DFT results

Calculations on PtSi [Fm-3m] with DFT-PBE yield a volume per atom of 16.1 Å³ per atom. In the lab, PtSi (Pnma) shows a volume of 14.79 Å³/atom (diffraction).
Calculations on CdCuO$_{8}$W$_{2}$ [P2] with DFT-PBE yield a volume per atom of 12.3 Å³ per atom.
With DFT-PBE, we obtain for PbS$_{6}$SnTi$_{2}$ [P4/mmm] a volume per atom of 21.6 Å³ per atom.
With GFN1-xTB (tight binding), we obtain for ordered In$_{0.25}$Al$_{0.75}$P$_{0.5}$As$_{0.5}$ [P3m1] a volume per atom of 22.7 Å³ per atom.